Simulation summary

DFT-PBEsol run on EuGe2-type CaSi2 (P-3m1) finished: volume per atom = 20.9 A^3/atom [lab value: volume 22.25 Å³/atom (diffraction)]
DFT-PBEsol run on Au2 Ga1 Hf1 (No. 225) finished: volume per atom = 17.5 A^3/atom
AM05 run on half-Heusler HfPtGe (F-43m), +0.8% uniaxial strain along [001] (remark: doubtful) finished: average electron effective mass = 1.02 mₑ
DFT-PBEsol run on HT-LiCoO2 finished: volume per atom = 7.9 A^3/atom [lab value: volume 8.04 Å³/atom (298 K, diffraction)]
DFT-PBEsol run on Br1 K1 O3 (No. 160), (0001) plane strained biaxially by +1.2% finished: volume per atom = 16.8 A^3/atom [lab value: unstrained Br1 K1 O3 (R3m): volume 16.95 Å³/atom (diffraction)]
DFT-PBEsol run on La1 Pb3 (No. 221), at p = 4 GPa finished: density of electronic states g(E) within roughly 0.2 eV on either side of the Fermi level = 0.641 states/eV per atom, G_VRH = 31.33 GPa, polycrystalline Young's modulus (Hill) = 82.27 GPa, elastic tensor component C11 = 100.0 GPa, elastic tensor component C12 = 59.93 GPa, elastic tensor component C44 = 42.26 GPa
DFT (LDA) run on K3 Sb1 (No. 194) finished: average electron effective mass = 0.12 mₑ
DFT-PBEsol run on rock-salt ScSb (Fm-3m) finished: incompressibility = 72 GPa [lab value: bulk modulus 58 GPa (powder, synchrotron X-ray diffraction under pressure)]